DFT results

In experiments on SnWO4 (Pnna), the volume is 13.65 Å³/atom (diffraction). SnWO4 (Cmcm) was studied in r2SCAN+U, where its volume per atom equals 18.5 Å³ per atom.

NiCs2Sb2 (Cmcm, orthorhombic) was studied in HSE06, where its calculated energy gap equals 1.40 eV.